RbRaBr3 in Pnma | r²SCAN | volume per atom 40.5 Å³/atom
Na2CoCl4 in Pnma | r2SCAN+U+rVV10 | volumetric mass density 2.40 g/cm^3 | E_hull (compound itself excluded from the hull) 23 meV/atom
Ba3PbS4 in Pmmm | HSE06 | calculated band gap 2.81 eV
quadruple perovskite TmCu3Fe4O12 | r2SCAN+U | volume per atom 9.9 Å³/atom; vs measured: volume = 9.69 Å³/atom (100 K, diffraction)
NaGeN in P6_3mc | r2SCAN+rVV10 | ΔE_f -0.27 eV/atom
Hf2IrCu in Fm-3m | r²SCAN | volume per atom 17.1 Å³/atom
V4NiP in I422 | r²SCAN | volumetric mass density 6.52 g/cm^3 | cohesive energy E_c 4.97 eV/atom | total density of states (TDOS) at E_F 0.828 per eV per atom
La2NpO6 in C2/m | r²SCAN | volumetric mass density 7.82 g/cm^3 | cohesive energy E_c 6.76 eV/atom
Cs3NbIn2Sn3 in Cmcm | r²SCAN | volume per atom 41.5 Å³/atom
tetradymite-type Hf2PTe2 | r²SCAN | ΔE_f -1.17 eV/atom
Rb3Mo2Cl9 in R3m | r2SCAN+U+rVV10 | ΔE_f -1.77 eV/atom
MnSnBr4 in P21212 | r2SCAN+U+rVV10 | maximum local magnetic moment 4.54 μ_B | spontaneous magnetization 0.00 T | energy by which FM order is favored over the best competing order -14 meV per magnetic atom